First-principles data

Formula  Symmetry  System  Theory  Remark  Result  measured
CsCl-type cobalt aluminide  -  -  PET-OMat-S (machine-learned potential)  -  bulk elastic modulus 176 GPa  bulk modulus = 162 GPa
Cu3GeO4  Cm  on the lattice of Sn3GeO4  rVV10  -  density of states within about 0.2 eV of the Fermi energy 0.773 states/eV per atom; near-E_F spin polarization 2.59 %; maximum local spin moment 0.091 Bohr magnetons  -
hexagonal Na2MgSn  P63/mmc  -  DFT-PBEsol  -  average volume per atom 27.2 Å^3/atom  volume = 27.85 Å³/atom (293 K, diffraction)
Ta3NbCo8  R3m  no spin  DFT-PBE  -  density of states within about 0.4 eV of the Fermi energy 1.498 states/eV per atom; energy relative to the ferromagnetically initialized state 3.47 meV per Co atom  -
rhombohedral Ge2ScSbTe5  R3m  -  r²SCAN+rVV10  -  ρ_calc 5.876 g/cm3; average nearest-neighbor distance 2.873 Å; unit-cell edge length a 4.151 Å; lattice parameter c 53.97 Å; ⟨d⟩ from the Sc site to its 6 NNs 2.936 Å  -
orthorhombic YVO3  Pnma  started as P21/c  DFT-PBE  -  total magnetic moment per atom 0.40 μB/atom  -
Mg4ZrN4  P-43m  -  TPSS  -  lowest Γ-point phonon frequency excluding acoustic modes (imaginary reported as negative) 208.7 cm-1  -
orthorhombic Sn3C2Ge  Imm2  -  MACE-MPA-0 (machine-learned potential)  -  E_f 0.61 eV atom⁻¹  -
fcc rhodium  -  -  DFT-PBE  -  elastic stiffness constant C44 186.2 GPa  C44 = 184.1 GPa (single crystal, 300 K)
FePdAs2Se2  P21  at 2.5 GPa  DFT-PBEsol  -  calculated minimum direct energy gap 0.535 eV  -
rhombohedral B2CS  R3m  +2.4% biaxial strain in the (11-20) plane  PET-MAD-S 1.6 (machine-learned potential)  -  strain energy per atom 12.70 meV atom⁻¹; average in-plane stress (tensile positive) 8.750 GPa  -
rhombohedral GaAlO3  R32  -  HSE06@PBE  -  calculated energy band gap 5.47 eV  GaAlO3 (alloy, R-3c): band gap = 6.45 eV (film, XPS energy-loss onset)
Pd3NiGeSi3  Pm  -  revTPSS  doubtful: it includes the strain energy of another functional's geometry  E_f -0.54 eV atom⁻¹  -
trigonal GeReSe4  P3m1  at 0.5 GPa  rev-vdW-DF2  -  total magnetic moment per atom 0.12 μB/atom  -
cubic RuSi2  Fm-3m  on the lattice of NiSi2  AM05  without LO-TO splitting  highest-frequency Γ mode without LO–TO splitting 377 cm-1  -
tetragonal Cs2SnGeBr6  P4/m  +2.4% biaxial strain in the (100) plane  DFT-PBEsol  -  lattice parameter c 5.773 Å; ρ_calc 4.293 g/cm3; average nearest-neighbor distance 2.998 Å; minimum first-shell coordination distance d_min of Br 2.740 Å; maximum distance from Br to its first-shell neighbors 2.901 Å; ε_zz (z normal to the (100) plane) -2.223 %  -